Simulation summary

| Compound | Space group | System | experiment | Theory | Remark | Cell volume per atom [A^3/atom] |
|---|---|---|---|---|---|---|
| RuNi2Al3 | P4/mmm, tetragonal | - | - | SevenNet-l3i5 (machine-learned potential) | - | 12.7 |
| Lu2Pt2In | P4/mbm, tetragonal | - | - | DFT-PBEsol | - | 20.4 |
| InGaAlSe3 | Cm | - | - | PET-OMat-S+D3(BJ) (machine-learned potential) | - | 26.1 |
| W3GaC2 | P63/mmc | at 12 GPa | - | DFT-PBEsol | - | 11.7 |
| CdIn8 | I4/mmm, tetragonal | - | - | SevenNet-l3i5 (machine-learned potential) | - | 27.4 |
| NaYO2 | I41/amd | - | NaYO2 (C2/c): volume = 13.62 Å³/atom (diffraction) | DFT-PBEsol | - | 13.4 |
| BaMoSe3 | P63/mmc | - | - | MACE-MPA-0 (machine-learned potential) | - | 25.4 |
| C9H8ClNO3 | P-1, triclinic | pressurized to 3 GPa | C9H8ClNO3 (P-1) at ambient pressure: volume = 10.76 Å³/atom (120 K, diffraction) | rVV10 | - | 9.0 |
| Mn5Co | P-62m, hexagonal | - | - | MS-B86bl | - | 10.2 |
| LuAuSi | P-6m2 | +1.5% uniaxial strain along [0001] | unstrained LuAuSi (P-6m2): volume = 18.79 Å³/atom (diffraction) | MS0 | - | 18.6 |
| TiTcPdAl | F-43m | - | - | PET-OMat-S (machine-learned potential) | - | 14.6 |
| Cd2Zn3Se5 | I-4m2, tetragonal | - | - | r2SCAN+D3(BJ) | - | 24.6 |
| Zr2PtNi | Amm2, orthorhombic | - | - | GAM | doubtful: it relaxed to a cell whose proportions differ from the given one's by over 8% | 18.3 |
| Ag2InBiI6 | R3 | - | - | DFT-PBEsol | - | 39.1 |
| ZrCuAl | Imma, orthorhombic | +3% uniaxial strain parallel to [010] | - | DFT-PBEsol | - | 16.2 |
| Ir8Ni | I4/mmm, tetragonal | - | - | DFT-r2SCAN | - | 14.0 |
| iron arsenide | P6_3/mmc, hexagonal | - | FeAs (Pnma): volume = 13.82 Å³/atom (diffraction) | DFT-PBEsol | not the ground state | 13.5 |
| Nb5Pb | Cmmm, orthorhombic | - | - | PET-OMat-S (machine-learned potential) | - | 19.2 |
| YNi5Al2 | I4/mmm, tetragonal | - | - | PET-OMat-S (machine-learned potential) | - | 13.2 |
| Hf2TiNi4Ge4 | Immm, orthorhombic | +0.8% uniaxial strain parallel to [010] | - | DFT-HSE06 | - | 14.4 |
| Ti3Ru4Pt2Al3 | P-3m1 | - | - | MACE-MPA-0 (machine-learned potential) | - | 14.4 |
| RbAgSiCl6 | P312, trigonal | pressurized to 4 GPa | - | SevenNet-l3i5 (machine-learned potential) | - | 25.2 |
| HfCr3Al2C2 | P3m1, trigonal | - | - | DFT-r2SCAN | - | 12.2 |
| Mo5Ge3 | I4/mcm, tetragonal | +1.5% uniaxial strain parallel to [001] | - | DFT-PBEsol | - | 14.9 |
| Y4Zn4AlPb | P4/m | -2.4% biaxial strain in the (100) plane | - | PET-MAD-S 1.6 (machine-learned potential) | - | 21.6 |
| Sr4Au3Sb | I4/mmm | +1% biaxial strain in the (001) plane | - | DFT-HSE06 | - | 30.1 |
| Ta3Co3Cu4 | P3m1 | - | - | DFT-PBEsol | - | 13.4 |
| ScSbSe3 | Cc, monoclinic | - | - | DFT-PBEsol | - | 26.3 |
| Te2SeSO8 | Cm, monoclinic | +1% uniaxial strain parallel to [010] | - | DFT-r2SCAN | - | 15.3 |
| PbTaNO2 | P4mm, tetragonal | - | - | DFT-HSE06 | - | 13.8 |
| KIn3I4 | Cmmm, orthorhombic | - | - | DFT-HSE06 | - | 44.2 |
| GaAlNSb | P2/m | - | - | DFT-PBEsol | - | 20.9 |